First-principles data

At the HSE06 hybrid DFT level, titanium orthosilicate in No. 65 (-0.8% biaxial strain parallel to (001)) shows a calculated energy band gap of 2.65 eV.
According to DFT (PBE), the magnesium aluminum zirconium oxide MgAl₂ZrO₆ in No. 44 has a calculated energy band gap of 3.58 eV.
Experiment gives unstrained Ba2ZrTiO6 (alloy, Pm-3m) a band gap of 3.3 eV (diffuse reflectance). At the optB88-vdW level, Ba2ZrTiO6 in P4/mmm (+3.6% shear strain between [100] and [001]) shows a calculated energy band gap of 1.82 eV.
According to PBE0@PBE, the cadmium zinc telluride Cd₅ZnTe₆ in No. 156 (+2.25% biaxial strain parallel to (112̄0)) has a calculated energy band gap of 2.03 eV.